{"compound": "HfZrTi2Mo2N6", "space_group": "Pm", "method": "DFT-PBE", "theoretical energy band gap [eV]": 0.00}
{"compound": "CdZnSSe", "space_group": "P3m1", "system": "(11-20) surface, d_slab = 6.1 Å", "experiment": "Cd0.5Zn0.5S0.5Se0.5 (wurtzite, P63mc): band gap = 2.43 eV (film, 300 K, optical transmission)", "method": "HSE06@PBE", "theoretical energy band gap [eV]": 2.85}
{"compound": "wurtzite ZnO", "space_group": "P6₃mc", "system": "(10-10) surface, d_slab = 11.4 Å", "experiment": "bulk ZnO (P63mc): band gap = 3.37 eV (powder, 10 K, photoluminescence)", "method": "r²SCANh+D4", "theoretical energy band gap [eV]": 2.12}
{"compound": "ThTe2I2", "space_group": "C2/m", "system": "sheet, 3 layers", "method": "r²SCAN+rVV10", "theoretical energy band gap [eV]": 1.22}
{"compound": "zinc-blende GaAs", "space_group": "F-43m", "system": "(110) surface, d_slab = 10.0 Å", "experiment": "bulk GaAs (zincblende, F-43m): band gap = 1.43 eV", "method": "HSE03", "theoretical energy band gap [eV]": 1.17}
{"compound": "intermetallic SrAl₄", "space_group": "I4/mmm", "system": "(100) surface, d_slab = 6.6 Å", "method": "DFT-PBE", "theoretical energy band gap [eV]": 0.00}
{"compound": "B₂O₃", "space_group": "R-3c", "system": "nanosheet, 3 ML", "experiment": "bulk B2O3 (amorphous): optical gap = 7.2 eV (UV absorption edge)", "method": "HSE06@PBE", "theoretical energy band gap [eV]": 6.92}
{"compound": "Sn₃SiC₄", "space_group": "P-43m", "method": "HSEsol", "theoretical energy band gap [eV]": 2.37}
{"compound": "CaGe₂ (calcium germanide)", "space_group": "P-3m1", "system": "(11-20) surface, d_slab = 18.3 Å", "method": "HSE03", "theoretical energy band gap [eV]": 0.00}
{"compound": "InGaSb₂ (indium gallium antimonide)", "space_group": "P3m1", "system": "(11-20) surface, d_slab = 8.9 Å", "experiment": "bulk Ga0.5In0.5Sb (alloy, F-43m): band gap = 0.43 eV", "method": "DFT-PBE", "theoretical energy band gap [eV]": 0.95}
{"compound": "Mg₃ZnCd₂S₃Se₃", "space_group": "Cm", "method": "DFT-PBE", "theoretical energy band gap [eV]": 1.64}
{"compound": "Cd2AsI", "space_group": "R3m", "method": "DFT-PBEsol", "theoretical energy band gap [eV]": 0.00}
{"compound": "Ga₄AlAs₅ (gallium aluminum arsenide)", "space_group": "Imm2", "experiment": "Al0.2Ga0.8As (alloy, F-43m): band gap = 1.7 eV (film, host layers of quantum well solar cell)", "method": "PBE0@PBE", "theoretical energy band gap [eV]": 2.10}
{"compound": "GaAl₂AsSb₂", "space_group": "P3m1", "method": "HSE06@PBE", "theoretical energy band gap [eV]": 0.75}
{"compound": "CaFCl", "space_group": "P6₃/mmc", "system": "(11-20) surface, d_slab = 9.8 Å", "method": "DFT-PBEsol", "theoretical energy band gap [eV]": 4.96}
{"compound": "Be₃ZnO₄ (beryllium zinc oxide)", "system": "thin film exposing the (010) face, film thickness ~10 Å, plane indexed on the ordered lattice, S replacing the outermost O atoms", "method": "DFT (LDA)", "theoretical energy band gap [eV]": 0.00}
{"compound": "CuNi3Sn2", "space_group": "Immm", "system": "(001) surface, 19.1 Å film", "method": "DFT-PBEsol", "theoretical energy band gap [eV]": 0.00}
{"compound": "Cd2BiSbGa2S8", "space_group": "C2", "method": "r²SCANh", "theoretical energy band gap [eV]": 1.54}
{"compound": "BiSbSe₃", "space_group": "Cc", "system": "(010) surface, d_slab = 14.9 Å", "method": "DFT-PBE", "theoretical energy band gap [eV]": 0.65}
{"compound": "intermetallic MoAg", "space_group": "P2₁/m", "method": "DFT-PBEsol", "theoretical energy band gap [eV]": 0.00}
{"compound": "delafossite CuGaO₂", "experiment": "band gap = 2.55 eV (powder, optical absorption)", "method": "B3LYP+D3(BJ)", "theoretical energy band gap [eV]": 2.88}
{"compound": "D03 FeCo₃", "method": "WC", "theoretical energy band gap [eV]": 0.00}
{"compound": "zinc-blende SiGe", "experiment": "Si0.5Ge0.5 (alloy, amorphous): optical gap = 1.43 eV (film, hydrogenated a-Si,Ge:H, about 50 at.% Ge, magnetron sputtered, Tauc plot)", "method": "DFT-r2SCAN", "theoretical energy band gap [eV]": 0.77}
{"compound": "Ga₅AsSb₄", "space_group": "I-4m2", "system": "(100) surface, d_slab = 4.3 Å", "experiment": "bulk GaAs0.2Sb0.8 (alloy, F-43m): band gap = 0.68 eV (polycrystal, 300 K, optical)", "method": "revPBE", "theoretical energy band gap [eV]": 0.85}